First-principles data

| Crystal | Space group | Case | Theory | Remark | Result | experimental value |
|---|---|---|---|---|---|---|
| CsRbPb2Sn2O7 | #143 | +2% uniaxial strain along [1-100] | PET-MAD-S 1.6 (machine-learned potential) | - | mean atomic volume 22.2 Å³/atom | - |
| CrFeB4 | #187 | -2% uniaxial strain along [1-100] | PBEsol | - | DOS near E_F (about ±0.2 eV) 0.466 states/eV per atom; E(ε) − E(0) 3.167 meV/atom; tension-positive uniaxial stress -6.435 GPa | - |
| Li2NiW2O8 | P-1 | +2% biaxial strain in the (010) plane | PBE | - | net magnetization 0.15 μ_B/atom | - |
| HfSnO4 | #65 | - | LDA | - | volumetric mass density 8.298 g/cm^3; average nearest-neighbor distance 2.058 Å; unit-cell parameter a 6.722 Å; b-axis lattice constant 6.773 Å; cell length c 3.176 Å; average distance from the Sn site to its 6 nearest neighbors 2.062 Å | - |
| GeO | #31 | - | GW (G₀W₀@LDA) | - | computed E_g (direct) 2.848 eV | - |
| Hf2N2O | C2/m | - | WC | doubtful: it includes the strain energy of another functional's geometry | E − E(C2/c) -15.97 meV/atom | - |
| theta-Al2O3 | C2/m | - | PW91 | without LO-TO splitting | highest optical phonon frequency at Γ 805 cm-1 | Al2O3 (corundum, R-3c): highest zone-centre phonon = 751 cm⁻¹ (ceramic, Raman backscattering) |
| CsCl-type CuZr | - | -0.5% uniaxial strain along [110] | PBEsol | - | mean atomic volume 16.8 Å³/atom | - |